| compound | symmetry | functional | remark | volume per atom [Å³/atom] | experiment |
|---|---|---|---|---|---|
| orthorhombic VNbO4 | Pmn21, #31 | SevenNet-l3i5 (machine-learned potential) | - | 11.7 | - |
| cubic NaLiSe | F-43m, #216 | PBE+D3 | - | 21.9 | - |
| L12 LaPb3 | Pm-3m, #221 | PET-OMat-S (machine-learned potential) | - | 30.9 | volume 30.16 Å³/atom (diffraction) |
| orthorhombic TiNbAl4 | Amm2, #38 | PET-OMat-S (machine-learned potential) | - | 16.3 | - |
| hexagonal titanium(II) selenide | P63/mmc, #194 | SevenNet-0 (machine-learned potential) | - | 17.3 | volume 17.06 Å³/atom (diffraction) |
| Fe2P-type Pt2Ge | - | DFT-PBEsol | - | 15.1 | - |
| cubic AgLiSe | F-43m, #216 | DFT-PBE | - | 20.5 | - |
| InGa2B3N3P3 | P31m | DFT-r2SCAN | - | 12.4 | - |
| tetragonal ordered ZnTe0.5S0.5 | P-4m2, #115 | DFT-PBEsol | - | 23.2 | - |
| orthorhombic In2GaSb3 | Imm2, #44 | PET-MAD-S 1.6 (machine-learned potential) | - | 32.9 | - |
| monoclinic YIn3O6 | Pc, #7 | DFT-r2SCAN | - | 12.7 | - |
| monoclinic Mn2IrPt | C2/m, #12 | PET-OMat-S (machine-learned potential) | not the ground state | 12.7 | - |
| orthorhombic ordered Mg0.5Zn0.5F2 | Cmmm, #65 | SevenNet-0 (machine-learned potential) | - | 11.8 | - |
| SnGe2Si | Cm | DFT-PBE | - | 25.8 | - |
| β-Ge3N4 | P63/m | MACE-MPA-0+D3(BJ) (machine-learned potential) | - | 12.5 | - |
| hexagonal AlV | P-6m2, #187 | DFT-PBEsol | - | 14.2 | - |
| hexagonal LuSc7Te | P-6, #174 | DFT-r2SCAN | - | 24.9 | - |
| rhombohedral ScZnInO4 | R3m, #160 | DFT-r2SCAN | - | 12.6 | - |
| cubic Si7C | P-43m, #215 | DFT-PBEsol | - | 17.4 | - |
| wurtzite germanium carbide | - | PET-OMat-S (machine-learned potential) | - | 12.2 | - |
| NiIr3 | Pm-3m | SevenNet-l3i5 (machine-learned potential) | - | 13.6 | - |
| marcasite-type copper diselenide | - | DFT (LDA) | - | 18.6 | volume 19.43 Å³/atom (diffraction) |
| zinc-blende Sn0.5Si0.5 | - | DFT-PBE | - | 27.9 | - |
| orthorhombic Ti2NbMoSi8 | C222, #21 | PET-OMat-S (machine-learned potential) | - | 14.1 | - |